Q: What does SevenNet-0 (machine-learned potential) give for ordered SnS$_{0.5}$Se$_{0.5}$ (P4/mmm) (uniaxially strained by +1.6% along [100])?
A: The average volume per atom is 26.5 Å³/atom.

Q: What does r²SCAN+D3(BJ)+SOC give for Ag$_6$InSn (Pmm2)?
A: The average volume per atom is 18.7 Å³/atom.

Q: What does RPBE give for B2NP (P3m1)?
A: The average volume per atom is 8.9 Å³/atom.

Task: estimate the PBEsol result for Sr$_2$ZrSnO$_6$ (I4/m).
Answer: average volume per atom 13.5 Å³/atom

Task: estimate the r²SCAN result for TaRuCoAl (P4mm).
Answer: average volume per atom 13.8 Å³/atom

Task: estimate the MACE-MPA-0 (machine-learned potential) result for IrCo$_2$ (P$\bar{3}$m1) (remark: not the ground state).
Answer: average volume per atom 12.4 Å³/atom

Q: What does PBE give for ordered Ga$_{1.5}$Al$_{0.5}$O$_3$ (Cm) (biaxial ε$_∥$ = +1%, (001) plane)?
A: The average volume per atom is 10.8 Å³/atom.

Task: estimate the PBE result for monoclinic titanium monoxide (biaxial ε$_∥$ = -2%, (001) plane).
Answer: average volume per atom 10.6 Å³/atom
Measurements on unstrained TiO (C2/m) find a volume of 10.80 Å³/atom (diffraction).

Task: estimate the PBE result for cubic perovskite BTO (biaxial ε$_∥$ = -1.5%, (110) plane).
Answer: average volume per atom 12.7 Å³/atom
When unstrained BaTiO3 (Pm-3m) is measured, the volume is 12.86 Å³/atom (diffraction).

Q: What does PET-OMat-S (machine-learned potential) give for Mg$_2$ZnO$_3$ (P3m1) (biaxial ε$_∥$ = -1.6%, (0001) plane)?
A: The average volume per atom is 12.1 Å³/atom.

Q: What does PET-OMAD-S (machine-learned potential) give for Ta4Ge3C (P-43m)?
A: The average volume per atom is 20.8 Å³/atom.

Q: What does PBEsol give for AlInN2 (P-4m2)?
A: The average volume per atom is 12.8 Å³/atom.

Task: estimate the LDA result for Ba$_2$AgSb (Fm$\bar{3}$m) (biaxial ε$_∥$ = +1%, (110) plane).
Answer: average volume per atom 33.4 Å³/atom

Q: What does CHGNet 0.3.0 (machine-learned potential) give for β-sodium disulfide (biaxial ε$_∥$ = +2%, (0001) plane)?
A: The average volume per atom is 23.4 Å³/atom.
As measured, unstrained NaS (R-3m) has a volume of 26.23 Å³/atom (diffraction).

Task: estimate the vdW-DF result for Ba$_8$Sb$_4$OH$_2$ (I4/mmm).
Answer: average volume per atom 36.2 Å³/atom

Q: What does PBE give for cubic La2O3 (Ia-3)?
A: The average volume per atom is 18.6 Å³/atom.
When it is measured, the volume is 18.62 Å³/atom (diffraction).

Q: What does PBEsol give for Sr$_3$ReH$_7$ (P6$_3$/mmc) (uniaxially strained by +1.5% along [0001])?
A: The average volume per atom is 15.1 Å³/atom.

Q: What does LDA give for Ni4SiGe3 (Pmn21) (-3% uniaxial strain along [001])?
A: The average volume per atom is 12.2 Å³/atom.

Task: estimate the PBE result for Ti$_2$ReRu (Fm$\bar{3}$m).
Answer: average volume per atom 14.9 Å³/atom

Task: estimate the MACE-MPA-0 (machine-learned potential) result for PbSnSe$_2$ (R$\bar{3}$m).
Answer: average volume per atom 29.0 Å³/atom

Task: estimate the LDA result for layered perovskite Li$_2$SrTa$_2$O$_7$ (I4/mmm).
Answer: average volume per atom 11.3 Å³/atom
Experimentally, it has a volume of 11.83 Å³/atom (diffraction).

Task: estimate the MACE-MPA-0 (machine-learned potential) result for GaAlO$_3$ (Cm) (biaxial ε$_∥$ = +1.5%, (100) plane).
Answer: average volume per atom 10.4 Å³/atom

Q: What does PBEsol give for B2 NiMn (Pm$\bar{3}$m)?
A: The average volume per atom is 11.8 Å³/atom.
Measurements on it find a volume of 13.23 Å³/atom (diffraction).

Q: What does PET-OMat-S (machine-learned potential) give for Ga$_4$Cl$_7$ (R$\bar{3}$m) (at p = 2 GPa)?
A: The average volume per atom is 25.6 Å³/atom.